Simulation summary

r2SCAN meta-GGA predicts that KSbI4 in C2/m has a hole mass (harmonic mean over directions) of 0.641 m_e. DFT-LDA gives high quartz (silica) (-0.8% uniaxial strain along [0001]) (remark: doubtful) a hole mass (harmonic mean over directions) of 2.361 m_e. DFT (PBEsol) gives Mg3Zn3Se5Te in P3m1 a hole mass (harmonic mean over directions) of 0.312 m_e. r2SCAN meta-GGA gives HfSnPt₂S₈ in C2/m (remark: doubtful) a hole mass (harmonic mean over directions) of 0.878 m_e. r2SCAN meta-GGA predicts that Mg₂Cd₃S₃Se₂ in R3m has a hole mass (harmonic mean over directions) of 0.437 m_e. MS2 gives Li2SiWO6 in R3 a hole mass (harmonic mean over directions) of 2.349 m_e. GLLB-SC predicts that BaBiSe2F in P4/nmm (+1.5% uniaxial strain along [110]) has a hole mass (harmonic mean over directions) of 0.340 m_e. r2SCAN+D3(BJ)-ATM gives C2H6N4Se2 in P21/c a hole mass (harmonic mean over directions) of 1.454 m_e. DFT-LDA predicts that C13H6F3I2N in P212121 (at 6 GPa) has a hole mass (harmonic mean over directions) of 1.089 m_e. r2SCAN meta-GGA gives BaSr₂CaSb₂O in I4mm (remark: doubtful) a hole mass (harmonic mean over directions) of 0.312 m_e. r2SCAN meta-GGA gives CuCd₂AlTe₄ in I4̄2m a hole mass (harmonic mean over directions) of 0.280 m_e, a shear modulus (Hill average) of 18.82 GPa, a Young's modulus (Hill average) of 49.79 GPa, an elastic constant C11 of 62.08 GPa and an elastic constant C12 of 37.94 GPa. GFN1-xTB (tight binding) gives WSe₂ (tungsten diselenide) in P6̄m2 (-1.5% biaxial strain in the (0001) plane) (remark: doubtful: it relaxed to a cell whose proportions differ from the given one's by over 8%) a hole mass (harmonic mean over directions) of 1.200 m_e, an energy relative to the unstrained cell of 5.517 meV/atom and a mean in-plane stress, positive in tension of -3.116 GPa. As measured, WSe2 (1H monolayer, P63/mmc) has a hole mass of 0.42 m_e (monolayer, doped, scanning SET compressibility). DFT-LDA gives Ba₂PbZr₃O₉ in C2 (+3.6% biaxial strain in the (100) plane) (remark: doubtful) a hole mass (harmonic mean over directions) of 1.549 m_e. r2SCAN meta-GGA gives Pb₃CdTe₄ in R3̄m (+1.2% biaxial strain in the (0001) plane) a hole mass (harmonic mean over directions) of 0.262 m_e, an energy relative to the unstrained cell of 1.848 meV/atom and a mean in-plane stress, positive in tension of 0.745 GPa. DFT (PBEsol) gives Ca₃STe₂ in P3̄m1 a hole mass (harmonic mean over directions) of 0.344 m_e, a shear modulus (Hill average) of 29.30 GPa, a Young's modulus (Hill average) of 72.51 GPa, an elastic constant C11 of 81.59 GPa and an elastic constant C12 of 25.11 GPa. GLLB-SC gives a freestanding sheet of InCl₃ (indium(III) chloride) (remark: doubtful) a hole mass (harmonic mean over directions) of 1.639 m_e.